{"compound": "silver copper bromide AgCu2Br4", "space_group": "P-42m, #111", "method": "DFT (PBEsol)", "formation energy [eV per atom]": -0.4}
{"compound": "Po3Bi2", "system": "sheet, two layers, turned 180°, Po over a deeper Po", "method": "HSE06+D3", "calculated smallest direct gap [eV]": 0.627, "binding energy of the two layers [J/m²]": 0.314}
{"compound": "magnesium copper tin telluride MgCu2SnTe4", "space_group": "P-42m, #111", "method": "DFT (r2SCAN)", "formation energy [eV per atom]": -0.4}
{"compound": "4H-stannic sulfide", "method": "r2SCAN+D3(BJ)", "calculated band gap [eV]": 1.6, "measured": "band gap = 2.22 eV (4-layer polytype, optical absorption)"}
{"compound": "gadolinium iridium rhodium carbide Gd2Ir3Rh3C2", "space_group": "R-3m, #166", "system": "1 + 1 superlattice", "method": "PET-OMat-S (machine-learned potential)", "formation energy [eV per atom]": -0.4}
{"compound": "Nb2Ti2MoWCo2", "space_group": "P4mm, #99", "system": "1 + 1 superlattice", "method": "PET-OMat-S (machine-learned potential)", "elastic constant C44 [GPa]": 39.06, "Poisson's ratio (Hill average)": 0.367, "longitudinal speed of sound in a polycrystal [km/s]": 5.208, "transverse speed of sound in a polycrystal [km/s]": 2.390, "elastic Debye temperature [K]": 323.4}
{"compound": "VWB4", "space_group": "Pmma", "system": "2 + 2 superlattice", "method": "PBEsol+DMFT", "largest lasting moment of a d shell in the paramagnet [μB]": 0.220, "largest instantaneous moment of a d shell [μB]": 1.800, "mass enhancement of the quasiparticles": 1.154}
{"compound": "intermetallic Ni2GaSnAl", "space_group": "P2/c, #13", "system": "2 + 2 superlattice", "method": "hybrid DFT (HSE06)", "density of states within about 0.4 eV of the Fermi level [states/eV per atom]": 0.177}